DFT results

CrMgO4 (#63) by GGA-PBEsol => atomic volume 12 Å³/atom [experiment: volume = 11.78 Å³/atom (diffraction)]
ilmenite-type NbNaO3 by r²SCAN => calculated energy gap 4.5 eV [experiment: NbNaO3 (perovskite, Pbcm): band gap = 3.3 eV]
Na2SeO4 (#70) by MACE-MPA-0 (machine-learned potential) => atomic volume 15 Å³/atom [experiment: volume = 13.94 Å³/atom (diffraction)]
Sc2GaAlO6 (Cm), Mg substituting for Sc (4-fold site), 25% Mg by r²SCAN => net magnetic moment of the simulation cell (spin only) 1 Bohr magnetons, largest on-site spin moment 0.624 Bohr magnetons
rutile VO2 (P42/mnm), (001) surface, 5.6 Å film by GGA-PBEsol => electron work function 4.8 eV [experiment: VO2 (P21/c): work function = 4.81 eV]
Al5Cu3Rh2 (#8), (010) surface, 8.2 Å thin film by GGA-PBE => electronic density of states near the Fermi level (within about 0.2 eV) 0.396 states/eV per atom
GeHfSn2O8 (P-4m2) by MACE-MPA-0 (machine-learned potential) (remark: doubtful: the cell and its end members may not have kept one structure) => energy relative to the composition-weighted average of GeHf3O8 and GeSn3O8 in their P-4m2 forms -12.24 meV/atom
zinc-blende TaC, substitutional N impurity at the C site, 1 out of 16 by GGA-PBE => electronic density of states near the Fermi level (within about 0.4 eV) 0.372 states/eV per atom